Calculations on hexagonal Ge1 Hf1 O4 in P6_3mc with MACE-MPA-0 (machine-learned potential) yield a lowest optical phonon at the zone centre (negative if imaginary) of -61.59 cm⁻¹.
Calculations on alpha-cristobalite gallium orthophosphate (uniaxial strain ∥ [010]: +1.6%, transverse dimensions constant) with DFT-PBEsol yield an energy relative to the unstrained cell of 0.434 meV/atom and a uniaxial stress, positive in tension of 0.579 GPa.
With rev-vdW-DF2, we obtain for trigonal Br1 Mn2 P1 in P3m1 (using the Mn2PI cell parameters) a magnetic moment of 0.04 μB per atom.
Calculations on rhombohedral LN in R3c with GW (G0W0@PBEsol) yield a calculated band gap of 5.18 eV. As measured, it has a band gap of 4.0 eV (approximate value).
With DFT-PBEsol, we obtain for orthorhombic cesium trichlorocuprate(II) in C222_1 (-1% (001) biaxial strain) an electron effective mass of 3.30 electron masses.
With DFT-PBEsol, we obtain for bcc iron a volume of 10.8 Å³ per atom. When Fe (Im-3m) is measured, the volume is 11.78 Å³/atom (298 K, diffraction).
Calculations on HfTiO4 in P21212 (+4.5% shear strain between [100] and [010]) with hybrid DFT (HSE06) yield a calculated band gap of 4.29 eV. Experiment gives HfTiO4 (orthorhombic, Pbcn) an optical gap of 3.42 eV (film, annealed, indirect allowed transition, XPS Hf:Ti 0.38:0.62, optical absorption).
With DFT (r2SCAN), we obtain for orthorhombic Al6 Nb1 Ti1 in Cmmm a density of 4.006 g/cm³, a mean distance to the nearest neighbour of 2.698 Å, a lattice constant a of 5.409 Å, a lattice constant b of 8.579 Å, a lattice constant c of 5.407 Å and a mean distance from the Nb site to its 12 nearest neighbours of 2.819 Å.
Calculations on cubic Mg3 N1 Zn1 in Pm-3m with DFT (LDA) yield a density of states within about 0.2 eV of the Fermi level of 0.342 states/eV per atom.
Calculations on rhombohedral Hf2 Se10 V2 Zr1 in R3m with DFT-PBE (remark: doubtful: the average over energy may be far from the value at the Fermi level itself, and can even change the other way) yield a density of states within about 0.4 eV of the Fermi level of 0.412 states/eV per atom.
Calculations on rhombohedral Ge1 Sb2 Se2 Te2 in R3m with DFT-PBEsol yield a formation energy of -0.04 eV per atom.
With DFT-PBE, we obtain for an isolated sheet of Nb1 Pt1 S4 (ε_biax = +4.8% in plane) a mean distance to the nearest neighbour of 2.455 Å, a height between the outermost atoms of 2.648 Å, a shortest distance from Nb to its first shell of neighbours of 2.482 Å and a longest distance from Nb to its first shell of neighbours of 2.527 Å.
With DFT-PBE, we obtain for D022 TaGa3 (+2% (001) biaxial strain) a density of states within about 0.2 eV of the Fermi level of 0.232 states/eV per atom, an energy relative to the unstrained cell of 12.11 meV/atom and a mean in-plane stress, positive in tension of 5.084 GPa.
With DFT (LDA), we obtain for W in Im-3m a density of states within about 0.2 eV of the Fermi level of 0.464 states/eV per atom, a mean Fermi velocity of 8.418 10⁵ m/s, a shear modulus (Hill average) of 159.4 GPa, a Young's modulus (Hill average) of 413.3 GPa, an elastic constant C11 of 566.4 GPa and an elastic constant C12 of 223.1 GPa. In the lab, W (Im-3m) shows a shear modulus of 160 GPa (bcc, polycrystal), a Young's modulus of 400 GPa (bulk), a C11 of 501 GPa (bcc) and a C12 of 198 GPa (cubic, single crystal, 293 K).
With DFT (LDA), we obtain for ScGaN2 in R-3m (remark: without LO-TO splitting) a highest zone-center phonon of 653 cm⁻¹.
Calculations on rhombohedral Hf1 O8 Si3 in R3m with HSE06@PBE yield a calculated smallest direct gap of 6.107 eV.